First-principles data

Measurements on unstrained CoFe (Pm-3m) find a volume of 11.66 Å³/atom (diffraction). B2 CoFe (biaxially strained by -3% in the (111) plane) was studied in PET-OMat-S (machine-learned potential) (remark: doubtful: this method may have relaxed the cell to another structure than the given one), where its average volume per atom equals 10.8 A^3/atom.

Y2CrN in C2/m was studied in HSEsol, where its average volume per atom equals 20.2 A^3/atom.

Experimentally, VRh (P4/mmm) has a volume of 13.58 Å³/atom (diffraction). Within r2SCAN meta-GGA, VRh in Pm-3m is found to have an average volume per atom of 13.9 A^3/atom.

Fe2Zn2OTe3 in C222 was studied in PET-OMat-S (machine-learned potential), where its average volume per atom equals 22.9 A^3/atom.

wurtzite BeTe (biaxially strained by +1.5% in the (11-20) plane) was studied in GFN1-xTB (tight binding), where its average volume per atom equals 21.9 A^3/atom.

When BaGe2 (I41/amd) is measured, the volume is 27.93 Å³/atom (diffraction). BaGe2 in P-3m1 was studied in r2SCAN+rVV10, where its average volume per atom equals 27.4 A^3/atom.

TaNiGe in P63mc was studied in DFT (PBEsol), where its average volume per atom equals 14.1 A^3/atom.

Within r2SCAN+D3(BJ)-ATM+SOC, ScInS3 in Cmc21 is found to have an average volume per atom of 23.4 A^3/atom.